DFT results

Compound; Symmetry; Case; Functional; Remark; Result; expt.
rhombohedral RuGaCl6; R-3, no. 148; -; SevenNet-l3i5 (machine-learned potential); -; E_f -0.68 eV/atom; -
monoclinic La2Pd4Pt2Al; C2/m, no. 12; -; vdW-DF3-opt2; doubtful: it includes the strain energy of another functional's geometry; E_f -0.91 eV/atom; -
tetragonal BaGdFe4O7; I-4, no. 82; -; DFT-r2SCAN; -; "DOS within ~0.4 eV of EF 0.378 states/eV per atom; spin polarisation of the electronic states near the Fermi level -100 %; maximum local spin moment 6.784 Bohr magnetons"; -
rhombohedral Al6N5P; R3, no. 146; -; PET-OMAD-S (machine-learned potential); -; E_f -1.18 eV/atom; -
rhombohedral Al7PAs2Sb4; R3m, no. 160; -; DFT-r2SCAN; -; E_f -0.37 eV/atom; -
MnFe3B4; C2/m; -; DFT-r2SCAN; -; "density 6.749 g cm⁻³; average nearest-neighbor distance 1.967 Å; unit cell dimension a 5.859 Å; unit-cell edge length b 5.862 Å; cell parameter along the c axis 8.156 Å; interaxial angle β in the conventional cell 111.0 deg"; -
orthorhombic TiHf2TaO8; C222, no. 21; -; HSEsol; not the ground state; maximum local spin moment 0.755 Bohr magnetons; -
Ag3GeF7; R3m; -1.5% uniaxial strain along [11-20]; DFT-HSE06; -; theoretical bandgap energy 2.63 eV; -
chalcopyrite copper aluminium disulphide; -; -1% (001) biaxial strain; DFT-PBEsol; -; V/N 17.9 Å^3/atom; unstrained CuAlS2 (I-42d): volume 18.38 Å³/atom (diffraction)
trigonal Hg3Zn3SSe5; P3m1, no. 156; -; Stillinger-Weber (force field); -; bulk modulus K 62 GPa; -
2H-TaS2; P63/mmc; -; DFT (LDA); -; DOS within ~0.2 eV of EF 0.793 states/eV per atom; -
rhombohedral iridium(VI) oxide (IrO3); R-3c, no. 167; +1% (11-20) biaxial strain; DFT-r2SCAN; -; "DOS within ~0.2 eV of EF 0.472 states/eV per atom; strain energy 1.878 meV per atom; average in-plane stress (tensile positive) 3.051 GPa"; -